Computed values

La7Ru2Ge2 (Imm2) by r2SCAN → wavelength of the dip in reflectivity 480 nm, minimum reflectance of the dip 52 %
SnAs₂O₄ (P2₁/c) by r2SCAN → dE_g/dP -172 meV/GPa, theoretical bandgap volume deformation potential αV 2.87 eV, theoretical V(∂Eg^dir/∂V) 2.52 eV, bulk modulus 16.6 GPa
SrGe(BO₃)₂ (R-3) by r2SCAN → second-order elastic constant C11 313 GPa, second-order elastic constant C12 89.1 GPa, second-order elastic constant C13 84.3 GPa, second-order elastic constant C33 140 GPa, second-order elastic constant C44 44.5 GPa, second-order elastic constant C14 17.1 GPa
Pu₂PoO₆ (P-3m1) by r2SCAN → electron eff. mass (ab plane) 11 mₑ, electron effective mass me* along the c direction 46 mₑ
Ta₂MnCoIr₂Zn₂ (P-4m2) by r2SCAN → 5d orbital population per Ta atom (occupied states) 4.2, barycentre of the filled part of the Ta 5d band referenced to the Fermi energy -3.22 eV, 3d orbital population per Mn atom (occupied states) 5.7, barycentre of the filled part of the Mn 3d band referenced to the Fermi energy -3.03 eV, 3d orbital population per Co atom (occupied states) 7.8, barycentre of the filled part of the Co 3d band referenced to the Fermi energy -2.42 eV
Y₂Pt₃InAl₄ (P-4m2) by r2SCAN → avg. Bader vol. (Y) 16.1 Å3, avg. Bader vol. (Pt) 33.9 Å3, avg. Bader vol. (In) 23.8 Å3, avg. Bader vol. (Al) 8.3 Å3
V₅Ru₆Ga (Cmmm) by r2SCAN → avg. Bader vol. (V) 9.2 Å3, avg. Bader vol. (Ru) 17.2 Å3, avg. Bader vol. (Ga) 11.1 Å3
VO₂ (C2/c) by r2SCAN+U → shear modulus G 69.1 GPa, E-modulus 175 GPa, Poisson's ratio ν 0.27, crystallographic density Dx 4.06 g/cm3, bulk modulus 118 GPa, elastic anisotropy (universal index) 0.55; vs experimental value: VO2 (monoclinic M1, P21/c): bulk modulus = 194 GPa (single crystal, 300 K, single-crystal XRD equation of state); VO2 (monoclinic, P21/c): density = 4.65 g/cm³ (X-ray density)
Sc₂Pd₃Ag₃ (P6₃/mmc) by r2SCAN → ε1 at 633 nm 3.6, imaginary part of the dielectric function at 633 nm 28
LiPuIr (P4/nmm) by r2SCAN → mean atomic volume 19.1 Å^3/atom
K₂Co(CO₃)₂·4H₂O (P2₁/c) by r2SCAN+U+rVV10 → avg. Bader vol. (K) 19.0 Å3, avg. Bader vol. (Co) 9.3 Å3, avg. Bader vol. (H) 1.6 Å3, avg. Bader vol. (C) 3.4 Å3, avg. Bader vol. (O) 16.2 Å3
Y₂MnRh₃Ge₄ (P-4m2) by r2SCAN → largest on-site spin moment (sphere-integrated) 3.65 Bohr magnetons
Ba₂CuAu₂ (C2/m) by r2SCAN → density of states at the Fermi level 0.54 per eV per atom
CaScAgAu (F-43m) by r2SCAN → formation energy from the elements -0.49 eV per atom
Ta6NiRh5 (Immm) by r2SCAN → L* 81, a* coordinate in CIELAB color space -4, yellowness (b*) 2, metric chroma C*ab 4
ScAlSi (Pnma) by r2SCAN → average imaginary part of the interband relative permittivity (800–2500 nm) 43
SrPb₂MgCl₈ (P2/m) by r2SCAN+rVV10 → hole effective mass along a direction 20° from [101] 0.63 mₑ, hole effective mass along a direction 22° from [10−1] 1.9 mₑ, hole eff. mass (b direction) 4.6 mₑ
InSbO₄ (I4₁md) by r2SCAN → Vzz at the In nucleus 11.5 ×10²¹ V/m², quadrupole asymmetry parameter for indium 0.53, In quadrupolar coupling constant CQ (absolute value) 215 MHz, maximum indium nuclear quadrupole resonance (NQR) frequency 35.1 MHz, Vzz at the Sb nucleus 13.1 ×10²¹ V/m², quadrupole asymmetry parameter for antimony 0.19
MgAgGa₂ (P4/mmm) by r2SCAN → mean atomic volume 17.5 Å^3/atom
V₂FeNi (P4/mmm) by r2SCAN → abs. cross section per particle volume (small sphere in water, 400–700 nm) 12 μm²/μm³, abs. cross section per particle volume (small sphere in water, 700–1350 nm) 5.3 μm²/μm³
La₂MgPd₃Ge₄ (P-4m2) by r2SCAN → abs. cross section per particle volume (small sphere in water, 400–700 nm) 19 μm²/μm³, abs. cross section per particle volume (small sphere in water, 700–1350 nm) 8.0 μm²/μm³
Cu₈ZnAl₂ (P-1) by r2SCAN → shear modulus G 44.4 GPa, E-modulus 121 GPa, Poisson's ratio ν 0.36, crystallographic density Dx 7.84 g/cm3, bulk modulus 148 GPa, elastic anisotropy (universal index) 6.6
ZrCr₆Ge₆ (Amm2) by r2SCAN → formation energy from the elements -0.15 eV per atom
Ba₂NiOsO₆ (P-3m1) by r2SCAN+U → magnetization 0.008 T, spin polarization P at the Fermi energy 21 %; vs experimental value: saturation moment per atom = 0.071 μB (powder, 5 K, SQUID isothermal magnetization)